How well do first-principles methods describe Te2SO7 (Pmn21)?

Density
- measured: 4.61 g/cm³ (calculated from X-ray cell)
- calculated, HSE06+D3: 4.69 g/cm³
- calculated, DFT (r2SCAN): 4.48 g/cm³
- calculated, r2SCAN+D4: 4.61 g/cm³
- calculated, r2SCAN+rVV10: 4.65 g/cm³
- calculated, DFT-PBE: 4.23 g/cm³

Volume
- measured: 14.33 Å³/atom (diffraction)
- measured: 14.33 Å³/atom (diffraction)
- calculated, DFT-PBE: 15.66 Å³/atom
- calculated, r2SCAN+rVV10: 14.24 Å³/atom
- calculated, r2SCAN+D4: 14.39 Å³/atom
- calculated, DFT (r2SCAN): 14.8 Å³/atom
- calculated, HSE06+D3: 14.14 Å³/atom
- calculated, the learned potential PET-MAD, at its own relaxed structure and not DFT's: 14.78 Å³/atom